SOGGA gives cubic Nb$_{2}$SrBaO$_{6}$ (Fm$\bar{3}$m, no. 225) (under 7.5 GPa) a volume per atom of 12.7 Å3/atom. vdW-DF-C09 predicts that tetragonal Pt$_{2}$Ti$_{2}$SiGe (P$\bar{4}$m2, no. 115) has a volume per atom of 17.1 Å3/atom. DFT-PBEsol predicts that RbLi2ScSb2 (P-3m1) has a volume per atom of 26.3 Å3/atom. MS2 gives orthorhombic gallium tantalate (Cmmm, no. 65) (uniaxially strained by +1% along [010]) a volume per atom of 11.0 Å3/atom. When Mg3Sb2 (P-3m1) is measured, the volume is 26.18 Å³/atom (diffraction). TM predicts that α-magnesium antimonide has a volume per atom of 25.5 Å3/atom. r2SCAN+rVV10 gives tetragonal Pb$_{4}$SeTe$_{3}$ (P4/mmm, no. 123) ((110) biaxial strain, ε = +1.5%) a volume per atom of 33.9 Å3/atom. hybrid DFT (HSE06) predicts that monoclinic Ag$_{5}$Cu$_{2}$ (C2/m, no. 12) has a volume per atom of 16.2 Å3/atom. PET-MAD-S 1.6 (machine-learned potential) predicts that tetragonal Zn$_{3}$Au$_{2}$Pt (P4/mmm, no. 123) has a volume per atom of 15.2 Å3/atom. PBEsol+U predicts that orthorhombic Cd$_{2}$ZnMg$_{2}$O$_{5}$ (Imm2, no. 44) has a volume per atom of 13.4 Å3/atom. PET-OMat-S (machine-learned potential) gives HfWZn4 (F-43m) a volume per atom of 15.1 Å3/atom. WC predicts that cubic Ti$_{3}$ZrC$_{4}$ (Pm$\bar{3}$m, no. 221) has a volume per atom of 10.7 Å3/atom. hybrid DFT (HSE06) gives rhombohedral MoGeO$_{2}$ (R$\bar{3}$m, no. 166) (uniaxially strained by -1% along [11$\bar{2}$0]) a volume per atom of 11.5 Å3/atom.